orthorhombic ordered ScAgAl₀.₂₅Ga₀.₇₅ [Imm2] | HSE06 hybrid DFT | volume 18.7 Å³ per atom
Al3P2As [I-4m2] | GGA-PBEsol | volume 21.3 Å³ per atom
tetragonal K₂WOCl₅ [I4mm] | HSEsol | volume 24.9 Å³ per atom
cubic YbNi₄Cd [F4̄3m], (111)-plane biaxial strain: -1% | HISS | volume 13.9 Å³ per atom
rhombohedral Cu₅Ge [R32], (0001)-plane biaxial strain: +0.8% | r2SCAN-L | volume 12.5 Å³ per atom
L11 CuNi [R3̄m] | HSE06 hybrid DFT (remark: doubtful) | volume 11.8 Å³ per atom
monoclinic Lu₂Ti₂O₇ [C2/m] | r2SCAN+SOC | volume 14.2 Å³ per atom
orthorhombic Zr₂ZnN [Cmcm] | HSE06 hybrid DFT | volume 15.6 Å³ per atom
monoclinic CaBeSe₂ [Cm] | GGA-PBEsol | volume 22.5 Å³ per atom
monoclinic ordered Ba₂Sn₀.₅Si₀.₅Te₄ [Pm] | GGA-PBEsol | volume 37.1 Å³ per atom
tetragonal ordered CdS₀.₂₅Se₀.₅Te₀.₂₅ [P4̄m2] | Stillinger-Weber (force field) | volume 28.4 Å³ per atom
AuNiO2 [P63/mmc] | HSE06 hybrid DFT | volume 11.5 Å³ per atom
Ba2Ru2RhAuB4 [C222] | PET-OMat-S (machine-learned potential) | volume 18.3 Å³ per atom
tetragonal InSc₂Zr [P4/mmm] | WC | volume 22.3 Å³ per atom
Zr5Ru3 [P4/mmm] | DFT-LDA | volume 17.7 Å³ per atom
rhombohedral ordered Ga₀.₄Al₀.₆P₀.₆As₀.₄ [R3m], (0001)-plane biaxial strain: -1% | r2SCAN meta-GGA | volume 21.1 Å³ per atom
hexagonal Ga₃AsSb₂ [P6₃mc] | GGA-PBEsol | volume 26.6 Å³ per atom
AlPbO3 [P-31m] | MACE-MPA-0 (machine-learned potential) | volume 16.3 Å³ per atom
monoclinic ScNbO₄ [C2/m] | r2SCAN+D3(BJ)-ATM | volume 13.6 Å³ per atom
monoclinic AlCu [P2₁/m] | GGA-PBEsol | volume 13.3 Å³ per atom [lab value: AlCu (C2/m): volume = 14.03 Å³/atom (diffraction)]
tetragonal LaYO₂H₂ [P4̄m2], SL with (m, n) = (1, 1) | GGA-PBEsol | volume 13.3 Å³ per atom
PbCdSnS3 [P3m1] | vdW-DF3-opt1 | volume 23.2 Å³ per atom
monoclinic ordered Mg₀.₅Hg₀.₅S₀.₅Se₀.₂₅Te₀.₂₅ [Cm] | r2SCAN+D4+SOC | volume 27.1 Å³ per atom
hexagonal SrAuGe [P6̄m2] | r2SCAN meta-GGA | volume 24.9 Å³ per atom
LaAu2In2 [I4/mmm] | PET-OMat-S (machine-learned potential) | volume 24.6 Å³ per atom
tetragonal ordered Cd₀.₇₅Zn₀.₂₅Se [I4̄2m] | Stillinger-Weber (force field) | volume 26.4 Å³ per atom
tetragonal ordered TiSi₀.₅Ge₀.₅Te [P4̄m2] | vdW-DF3-opt2 (remark: doubtful: it relaxed to a cell whose proportions differ from the given one's by over 8%) | volume 20.2 Å³ per atom
cubic PdCuZn₂ [Fm3̄m] | AM05 | volume 13.0 Å³ per atom
La2LuSnN [P4/mmm] | vdW-DF | volume 26.3 Å³ per atom
rhombohedral MgHg₆Te₇ [R3m] | PET-OMAD-S (machine-learned potential) | volume 34.5 Å³ per atom
Ti3RuRh2 [P4/mmm] | GGA-PBEsol | volume 14.3 Å³ per atom
cubic MgTiRhAl [F4̄3m] | r2SCAN meta-GGA | volume 15.1 Å³ per atom